Q: What does PBEsol give for the orthorhombic FeB$_{4}$(010) surface (film thickness 10.5 Å) (remark: doubtful)?
A: The specific surface energy is 3.9 J/m2.

Task: estimate the PBE result for In$_{2}$GaAlP$_{4}$ (indium gallium aluminum phosphide) (Pmm2).
Answer: theoretical largest gap near E$_{F}$ 1.154 eV and theoretical energy gap between occupied and unoccupied states 1.154 eV
As measured, Al0.25Ga0.25In0.5P (alloy, F-43m) has a band gap of 2.25 eV (disordered alloy, at direct-indirect crossover composition).

Task: estimate the WC result for the (110) face of InLiO (indium lithium oxide) (P4/mmm) (film thickness 4.1 Å).
Answer: electronic density of states near the Fermi level (within about 0.2 eV) 0.227 states/eV per atom

Q: What does r²SCAN+SOC give for a neutral nitrogen monovacancy in HfMoN$_{2}$ (hafnium molybdenum nitride) (P3m1) (36-atom cell, chemical potentials of the pure elements) (remark: doubtful: it includes the strain energy of another functional's geometry)?
A: The defect formation energy is 0.8 eV.

Q: What does PBE give for the ordered Cd$_{0.5}$Hg$_{0.5}$Te(100) surface (Pmn2$_{1}$) (film thickness 9.2 Å)?
A: The theoretical E$_{g}$ is 1.3 eV.

Q: What does PBE give for W$_{3}$SiGe$_{5}$ (Fmm2)?
A: The electronic density of states near the Fermi level (within about 0.4 eV) is 0.256 states/eV per atom and the mixing enthalpy with respect to I4/mmm WSi$_{2}$ and I4/mmm WGe$_{2}$ is 14.24 meV atom⁻¹.

Q: What does PBE give for a neutral S vacancy (site 1 of 3) in a sheet of Sn2PtS3Se3 (27-atom cell)?
A: The distance between the outermost atomic planes is 3.254 Å, the average outward relaxation of the first-neighbor shell around the defect is 0.094 Å and the largest displacement of a host atom is 0.204 Å.

Task: estimate the r²SCAN+D3(BJ) result for Be$_{2}$ZnCdSe$_{3}$Te (Pmm2).
Answer: conduction-band effective mass 0.22 m₀

Task: estimate the PBEsol result for the (001) surface of NaPF6 (Fm-3m) (11.7 Å film).
Answer: CBM depth below vacuum 2.2 eV

Q: What does rSCAN give for an isolated sheet of Hf$_{3}$ZrS$_{4}$Se$_{4}$ (Pm) (thickness of 2 layers)?
A: The ionization energy is 6.1 eV.

Task: estimate the rev-vdW-DF2 result for an isolated sheet of orthorhombic SnSe (Pnma) (thickness of 2 layers).
Answer: cleavage energy 0.5 J/m2

Q: What does r²SCAN give for TaNbC (tantalum niobium carbide) (P3m1)?
A: The electronic density of states near the Fermi level (within about 0.2 eV) is 0.255 states/eV per atom.

Task: estimate the LDA result for cubic perovskite LiBaH$_{3}$.
Answer: static k value 13

Q: What does PBE give for the (11-20) surface of Ga3Al2P3As2 (R3m) (5.8 Å film) (remark: doubtful: it includes the strain energy of another functional's geometry)?
A: The specific surface energy is 0.8 J/m2.

Q: What does PBEsol give for the wurtzite InAs(10-10) surface (P6$_{3}$mc) (film thickness 11.2 Å)?
A: The theoretical lowest direct band-gap energy E$_{dir}$ is 0.583 eV.
Experimentally, InAs (wurtzite, P63mc) has a band gap of 0.44 eV (nanostructure, 300 K, polarized photocurrent spectroscopy).

Task: estimate the r²SCAN result for InGaAlP3 (C2221).
Answer: theoretical lowest direct band-gap energy E$_{dir}$ 1.894 eV